Computed values

| Formula | Space group | System | Functional | Atomic volume [Å3/atom] | experimental value |
|---|---|---|---|---|---|
| As1 Ga1 In2 P2 | P3m1 | - | DFT-LDA | 23.8 | - |
| aluminum tantalate (AlTaO4) | P2/c | - | MACE-MPA-0 (machine-learned potential) | 10.4 | AlTaO4 (C2/m): volume = 11.73 Å³/atom (diffraction) |
| Cd2Mn2SeTe3 | P3m1 | +0.5% uniaxial strain along [1-100] | DFT (PBE) | 25.6 | - |
| S1 Se3 Sn1 Zr1 | P3m1 | - | CHGNet 0.3.0+D3(BJ) (machine-learned potential) | 23.8 | - |